Simulation summary

## Ga₄AlP₅, (100)-oriented film, thickness ≈ 9 Å, indexed as {310} in the underlying cubic cell
PBE0@PBE results
theoretical band gap: 2.54 eV

## BiSeI (Pnma), As substituting for Se, 25% As
PBE+D3(BJ) results
unit cell dimension a: 8.829 Å
lattice parameter b: 4.185 Å
cell parameter along the c axis: 10.37 Å
average nearest-neighbor distance at the 3-coordinate dopant site: 2.807 Å
relative variation of the volume per atom: -0.109 %

## molybdenite (MoS₂) (P6₃/mmc, hexagonal), neutral point defect Sᵢ, biaxially strained by +0.75% in the (0001) plane, supercell of 24 atoms, molybdenum-rich
PBE+D3(BJ) results
formation energy E_f: 4.17 eV

## Sc₂InN₃ (P3̄m1, trigonal), point defect O_N (next to 3 In and 3 Sc), site fraction 1/12
GGA-PBE results
substitution energy E_sub: -2.44 eV

## ReSi (P2₁3, cubic), point defect Ru_Re, site fraction 1/16
GGA-PBEsol results
unit cell dimension a: 4.760 Å
average nearest-neighbor distance at the 13-coordinate dopant site: 2.712 Å
relative variation of the volume per atom: -0.247 %

## PtPBr (P3m1, trigonal), neutral point defect Br_Pt, supercell of 27 atoms
optB88-vdW results
remark: doubtful: the average over energy may be far from the value at the Fermi level itself, and can even change the other way
electronic DOS in a window of about ±0.4 eV centered on the Fermi energy: 0.161 states/eV per atom

## Ga4SeS3 (Cm), sheet, 1 layer
r²SCAN+D3(BJ) results
energy of cleavage: 0.27 J/m²

## (111)-oriented CaF₂ surface (Fm3̄m, cubic), 15.9-Å-thick slab
HSE06@PBE results
theoretical band gap: 8.69 eV
measured: bulk CaF2 (Fm-3m): band gap 12.0 eV (298 K)

## (001)-oriented TiAl₂ surface (I4₁/amd, tetragonal), 17.9-Å-thick slab
PET-MAD-S 1.6 (machine-learned potential) results
surface energy: 1.68 J/m²

## LuSc₂TaO₇ (C222₁, orthorhombic)
GGA-PBE results
remark: doubtful
CBM effective mass: 1.17 mₑ

## TiWSi4 (F222)
PW91 results
electronic DOS in a window of about ±0.4 eV centered on the Fermi energy: 0.345 states/eV per atom

## (112̄0)-oriented Cd₂ZnS₂Se surface (P3m1, trigonal), 6.2-Å-thick slab
GGA-PBE results
electron affinity: 4.08 eV

## Si₉Ge₃N₁₆ (P1, triclinic)
PW91 results
remark: doubtful: it includes the strain energy of another functional's geometry
alloy formation enthalpy from the P31c parent compounds Ge₃N₄ and Si₃N₄: 5.705 meV atom⁻¹

## (110)-oriented ZrAlC₂ surface (P4/mmm, tetragonal), 9.1-Å-thick slab
DFT-LDA results
work function Φ: 4.48 eV

## Mg₄SnSiO₈ (F4̄3m, cubic)
PBE+D3(BJ) results
CBM effective mass: 0.33 mₑ

## NaCuO (I4/mmm, tetragonal)
GGA-PBEsol results
density: 3.810 g/cm^3
mean nearest-neighbour distance: 1.999 Å
unit cell dimension a: 8.732 Å
cell parameter along the c axis: 4.689 Å
average bond length from Na to its 4 closest atoms: 2.359 Å
measured: a = 8.87, c = 4.67 Å (diffraction)

## Mg₄ZnO₅ (R3̄m, rhombohedral), point defect Al_Mg (site 2 of 2), site fraction 1/16
GGA-PBEsol results
theoretical largest spacing between adjacent energy levels near the Fermi level: 2.942 eV
theoretical highest occupied to lowest unoccupied eigenvalue gap: 0.000 eV

## ZrSnS₂Se₂ (Pm, monoclinic), freestanding sheet, layer number N = 1
HSE03 results
remark: doubtful
electron affinity: 6.10 eV

## TiMoPd2Si4 (P4/mmm), neutral Ti vacancy, 32-atom cell, from the pure elements
GGA-PBEsol results
formation energy E_f: 2.06 eV

## GeSi₂C₂Sn (P3m1, trigonal), neutral point defect Si_Sn, supercell of 24 atoms
r2SCAN meta-GGA results
electronic DOS in a window of about ±0.4 eV centered on the Fermi energy: 0.104 states/eV per atom

## Mo₂SeTe₃ (P3m1, trigonal), neutral point defect V_Te (site 3 of 3), supercell of 24 atoms
rVV10 results
remark: doubtful
net μ_spin per cell: 0.125 Bohr magnetons
highest spin moment of any atom: 0.039 Bohr magnetons

## HfNi₂Si₂ (I4/mmm, tetragonal)
GGA-PBE results
electronic DOS in a window of about ±0.2 eV centered on the Fermi energy: 0.519 states/eV per atom

## MnPtS₄ (P2/m, monoclinic), freestanding sheet, layer number N = 1
rev-vdW-DF2 results
ionization potential (IP): 6.28 eV

## (010)-oriented Hg₂ZnTe₃ surface (Imm2, orthorhombic), 6.9-Å-thick slab
HSEsol results
theoretical smallest valence-to-conduction band gap at the same k-point: 1.599 eV